Calculated properties

δ-P3N5 [C2/c] by DFT (r2SCAN) -> average volume per atom 8 A^3/atom; vs experimental value: P3N5 (Imm2): volume 9.25 Å³/atom (diffraction)